Computed values

## HfCs₂Cl₆ (P3̄m1)
hybrid DFT (HSE06) results
computed bandgap: 5.53 eV
observed: HfCs2Cl6 (Fm-3m): optical gap 5.6 eV (powder, photoluminescence excitation maximum of the intrinsic 375 nm emission)

## KSn₂P₃O₁₂ (R3̄c)
DFT (r2SCAN) results
computed bandgap: 4.16 eV

## YHfTaO6 (P21/c)
hybrid DFT (HSE06) results
computed bandgap: 6.07 eV

## LiTi2Al5 (I4/mmm)
DFT (r2SCAN) results
computed bandgap: 0.00 eV

## RhLi₂ (P6/mmm)
DFT (PBE) results
computed bandgap: 0.00 eV

## I-Cu2MoS4 (I-42m)
r2SCAN+rVV10 results
computed bandgap: 1.21 eV

## TlDyP2Se6 (P21)
hybrid DFT (HSE06) results
remark: 4f levels left out
computed bandgap: 2.06 eV
observed: band gap 2.03 eV (powder, diffuse reflectance)

## Co₂MoNb₂Ta (Fmm2)
DFT (r2SCAN) results
computed bandgap: 0.00 eV

## Rh₆NiHf (P4/mmm)
DFT (r2SCAN) results
computed bandgap: 0.00 eV

## LaOBr (P4/nmm)
hybrid DFT (HSE06) results
computed bandgap: 5.18 eV
observed: optical gap 5.35 eV (powder, diffuse reflectance edge)

## AlNa₃F₆ (R3̄)
r2SCAN+rVV10 results
computed bandgap: 7.62 eV

## YNaCl₄ (P1̄)
hybrid DFT (HSE06) results
computed bandgap: 5.82 eV

## Hg₇Zr (Fm3̄m)
DFT (r2SCAN) results
computed bandgap: 0.00 eV

## SnF₂ (C2/c)
hybrid DFT (HSE06) results
computed bandgap: 4.22 eV

## ZnCN2 (R3m)
hybrid DFT (HSE06) results
computed bandgap: 4.06 eV
observed: ZnCN2 (I-42d): band gap 4.32 eV (indirect gap)

## Au₂BrCl (Cmm2)
r2SCAN+rVV10 results
computed bandgap: 1.72 eV

## Zr5Sn3N (P63/mcm)
DFT (r2SCAN) results
computed bandgap: 0.00 eV

## TiNaON (Pmmn)
hybrid DFT (HSE06) results
computed bandgap: 1.49 eV

## SnKF₃ (R3c)
hybrid DFT (HSE06) results
computed bandgap: 4.92 eV

## ScBi₂O₄I (P4/mmm)
hybrid DFT (HSE06) results
computed bandgap: 2.34 eV

## LiBr3·H2O (Cm)
hybrid DFT (HSE06) results
computed bandgap: 3.10 eV

## Tl₁₂PdLa₄ (Im3̄m)
DFT (r2SCAN) results
computed bandgap: 0.00 eV

## Zr₂GaLu₃F₂₀ (P1)
hybrid DFT (HSE06) results
computed bandgap: 8.29 eV

## AlBePd₂ (Fm3̄m)
DFT (PBEsol) results
computed bandgap: 0.00 eV